With LDA, we obtain for titanium platinum sulfide (TiPtS4) (space group P2/m) a formation energy of -1.01 eV/atom.
Calculations on GeHf5N8 (space group I-4) with r2SCAN yield a mean electron effective mass of 1.17 m_e.
With LAK, we obtain for RuAuAg2 intermetallic (space group Pmm2) a theoretical band gap of 0.00 eV.
As measured, Mg2SiO4 (Pnma) has a = 10.207, b = 5.984, c = 4.754 Å (diffraction, on the paper's own axes). As measured, Mg2SiO4 (forsterite, Pnma) at ambient pressure has a density of 3.22 g/cm³ (specific gravity). With PBEsol, we obtain for forsterite (Mg2SiO4) (under 6 GPa) a lattice constant a of 10.00 Å, a lattice constant b of 5.891 Å, a lattice constant c of 4.717 Å, a density of 3.362 g/cm³, a mean distance to the nearest neighbour of 1.748 Å and a shortest distance from Mg to its first shell of neighbours of 2.009 Å.
With r2SCAN, we obtain for cubic CsSnBr3 (space group Pm-3m) ((110) plane strained biaxially by +1%) (remark: doubtful: the result may have an error that comes from the set-up or the analysis) a mean electron effective mass of 0.14 m_e.
Calculations on CdHgSe2 (space group R3m) with PBEsol yield a formation energy of -0.40 eV/atom.
Calculations on Ge3C (space group P-4m2) with GFN1-xTB (tight binding) yield a lowest optical phonon at the zone centre (negative if imaginary) of 47.05 cm⁻¹.
Calculations on YRe2SiC (space group Cmcm) (+0.75% uniaxial strain along [100]) with PBE yield a density of states within about 0.2 eV of the Fermi level of 0.423 states/eV per atom.